Computed values

formula; symmetry; case; functional; remark; result; expt.
Y6NiGa3Ge2; P21/m, no. 11; -; r2SCAN meta-GGA; the magnetic order is undecided; net spin moment 0.1 μB per atom; -
Lu3Hf2N4; R-3m, no. 166; -; r2SCAN meta-GGA; -; net spin moment 0.0 μB per atom; -
V2O5; P4/n, no. 85; -; HSE06 hybrid DFT; -; calculated VBM–CBM gap 2.4 eV; V2O5 (orthorhombic alpha-V2O5, Pmmn): optical gap 2.47 eV (powder, UV-Vis absorption)
TiV2Tc2; I4/mmm, no. 139; (103) facet; r2SCAN meta-GGA; -; surface energy σ 3.2 J/m^2; -
TiTc2Al; Fm-3m, no. 225; -; r2SCAN meta-GGA; -; "mass per unit volume 7.83 g/cm^3; ΔE vs. competing phases 113 meV atom⁻¹; cohesive energy Ec 5.61 eV per atom; DOS at EF 1.19 per eV per atom"; -
Ni21B6Sb2; Fm-3m; (100) surface; r2SCAN meta-GGA; on (100), next to Ni; "energy barrier for H2O dissociation from the molecularly adsorbed state (r²SCAN) 0.55 eV; energy of the H2O dissociation transition state with the r2SCAN functional -0.06 eV; H2O dissociated-state energy with the fragments next to each other (r2SCAN meta-GGA) -1.31 eV"; -
chalcopyrite In0.5Al0.5As; -; -; r2SCAN+rVV10; -; average volume per atom 25 Å³/atom; -
Ge2SiO6; C2/m, no. 12; -; r2SCAN+rVV10; -; formation enthalpy -2.2 eV per atom; -
YThO3I; P-3m1, no. 164; -; HSE06 hybrid DFT; -; "calculated Eg (direct) 3.78 eV; calculated SOC-corrected band gap 3.27 eV"; -
K12Zn5GeS12; P1, no. 1; -; HSE06 hybrid DFT; -; net spin moment 0.0 μB per atom; -
Ba2Zr2Al7; P-3m1, no. 164; -; r2SCAN meta-GGA; -; "shear modulus of elasticity 17 GPa; E-modulus 42 GPa"; -
Zr2O; P-3m1, no. 164; -; r2SCAN meta-GGA; -; formation enthalpy -1.9 eV per atom; -
La8ScTi3Ru4O24; P-1, no. 2; -; r2SCAN meta-GGA; -; "mass per unit volume 6.94 g/cm^3; ΔE vs. competing phases 62 meV atom⁻¹; cohesive energy Ec 6.64 eV per atom; DOS at EF 0.13 per eV per atom"; -
Cs2TiTeS2; C2/m, no. 12; -; r2SCAN meta-GGA; -; net spin moment 0.0 μB per atom; -
PoO2; Fm-3m, no. 225; (110) facet; r2SCAN+rVV10; -; ionization potential 5.1 eV; -
Sc2ReB3; Cmcm, no. 63; -; r2SCAN meta-GGA; -; net spin moment 0.0 μB per atom; -